Simulation summary

* Cu16In8Al7AsSe16S16 in P1: r²SCANh mean atomic volume 21.5 A^3/atom
* CaAl2Ge2 in P-3m1, (10-11) surface: DFT-r2SCAN workfunction 3.57 eV
* trigonal CHf$_{2}$ in P$\bar{3}$m1: DFT-r2SCAN mean atomic volume 16.5 A^3/atom
* orthorhombic NiTe$_{2}$V in Pmna, double counting: fixed, kelvin: 600: r²SCAN+DMFT at 600 K with a fixed double counting magnetic-ion contribution to the states at the poorer edge of the DMFT gap (0 if there is no gap or a wide band sets it) 0.00 %
* tetragonal OS$_{2}$Sb$_{2}$ in P4/nmm: HSE06+D3 calculated energy gap 0.40 eV
* cubic CoMg in Fd$\bar{3}$m: DFT-r2SCAN magnetic moment per atom 0.80 Bohr magnetons per atom
* (110)-oriented orthorhombic Hf$_{4}$O$_{32}$Sr$_{23}$V surface in Cmmm: DFT-r2SCAN specific surface energy 0.64 J/m²
* rhombohedral InO$_{6}$SbZn$_{2}$ in R3: DFT-HSE06 calculated minimum direct band gap 3.15 eV, calculated band gap in the presence of spin-orbit coupling 3.14 eV
* CdI2-type S$_{2}$Si in P$\bar{3}$m1: HSE06+D3 calculated minimum direct band gap 2.89 eV, density 2.97 g cm⁻³, E$_{hull}$ (compound itself excluded from the hull) 39 meV per atom; vs experiment: S2Si (Ibam): density = 2020 kg/m³ (298 K)
* rhombohedral Co$_{3}$Ni$_{2}$ in R$\bar{3}$m, j: 1.2, double counting: fixed, kelvin: 600: r²SCAN+DMFT at 600 K with J = 1.2 eV and a fixed double counting magnetic-ion contribution to the states at the poorer edge of the DMFT gap (0 if there is no gap or a wide band sets it) 0.00 %
* monoclinic C$_{2}$LaLiN$_{4}$ in P2$_{1}$/m: DFT-r2SCAN density 3.67 g cm⁻³, E$_{hull}$ (compound itself excluded from the hull) -4 meV per atom, cohesive energy of the solid 5.86 eV atom⁻¹
* triclinic CsSe$_{3}$Sn in P$\bar{1}$: r²SCAN+rVV10 modulus of elasticity in shear 8 GPa, modulus of elasticity 21 GPa
* Bi3In5Se12 in Ia-3d: r²SCAN+rVV10 density 6.39 g cm⁻³, E$_{hull}$ (compound itself excluded from the hull) 87 meV per atom, cohesive energy of the solid 3.16 eV atom⁻¹
* orthorhombic Ca$_{2}$Hg in Pnma: DFT-HSE06 calculated energy gap 0.00 eV
* GeSiTe3 in P-31m: DFT-r2SCAN density 5.31 g cm⁻³, E$_{hull}$ (compound itself excluded from the hull) 29 meV per atom, cohesive energy of the solid 3.14 eV atom⁻¹, density of states at the Fermi energy 0.48 per eV per atom
* Ba2Au3Sn in Pmm2: r²SCAN+rVV10 modulus of elasticity in shear 21 GPa, modulus of elasticity 55 GPa
* tetragonal AgGaMg$_{2}$Te$_{4}$ in I$\bar{4}$2m, P-on-Te substitution ($\mathrm{P_{Te}}$): r²SCAN+rVV10, against HSE06's band edges acceptor level position above E$_{v}$ 0.57 eV, deepest defect level measured from the nearest band edge 0.57 eV
* orthorhombic GdNO$_{4}$ in Aem2: DFT-r2SCAN density 5.07 g cm⁻³, E$_{hull}$ (compound itself excluded from the hull) 2 meV per atom, cohesive energy of the solid 5.13 eV atom⁻¹
* tetragonal ordered Cd$_{0.125}$Zn$_{0.875}$SnAs$_{2}$ in I$\bar{4}$: HSEsol mean atomic volume 25.1 A^3/atom
* Ba7SrCr8F40 in P1: r²SCAN+U bulk elastic modulus 48 GPa
* triclinic AgP$_{15}$ in P$\bar{1}$: DFT-HSE06 calculated energy gap 1.64 eV
* BeTe in F-43m: r²SCAN+rVV10 density 5.03 g cm⁻³, E$_{hull}$ (compound itself excluded from the hull) -460 meV per atom, cohesive energy of the solid 3.64 eV atom⁻¹; vs experiment: density = 5.09 g/cm³, cohesive energy = 661 kJ/mol (heats of formation)
* tetragonal ordered InSb$_{0.5}$P$_{0.5}$ in P$\bar{4}$m2: DFT-HSE06 formation enthalpy -0.23 eV atom⁻¹
* orthorhombic Al$_{19}$Fe$_{5}$Y$_{3}$ in Cmcm: DFT-r2SCAN max. atomic moment 1.85 μ_B, magnetic polarization J 0.00 T, magnitude of the spin polarisation of the Fermi-level density of states 0.00 %, energy by which FM order is favored over the best competing order -37 meV per magnetic atom
* (210)-oriented α-Si$_{4}$Zr$_{5}$ surface: DFT-r2SCAN workfunction 3.75 eV
* rhombohedral NdRbSe$_{2}$ in R$\bar{3}$m: r²SCAN+rVV10 density 5.00 g cm⁻³, E$_{hull}$ (compound itself excluded from the hull) -157 meV per atom
* triclinic BrGdO$_{4}$W in P$\bar{1}$: DFT-r2SCAN density 6.29 g cm⁻³, E$_{hull}$ (compound itself excluded from the hull) -14 meV per atom, cohesive energy of the solid 6.24 eV atom⁻¹
* rhombohedral CaSTeZn in R3m: r²SCAN+rVV10 bulk elastic modulus 45 GPa
* triclinic CrO$_{56}$P$_{16}$Zr$_{7}$ in P$\bar{1}$: PBE0 mean atomic volume 14.6 A^3/atom
* monoclinic Ag$_{2}$AlZn$_{2}$ in C2/c: DFT-r2SCAN density 7.97 g cm⁻³, E$_{hull}$ (compound itself excluded from the hull) 13 meV per atom, cohesive energy of the solid 2.49 eV atom⁻¹, density of states at the Fermi energy 0.22 per eV per atom
* tetradymite Bi$_{2}$STe$_{2}$: DFT-HSE06 calculated minimum direct band gap 0.80 eV, calculated band gap in the presence of spin-orbit coupling 0.16 eV; vs experiment: band gap = 0.22 eV (polycrystal, from the Seebeck coefficient against temperature)
* (110)-oriented cubic HfPaTc$_{2}$ surface in Fm$\bar{3}$m: r²SCAN+rVV10 specific surface energy 2.11 J/m²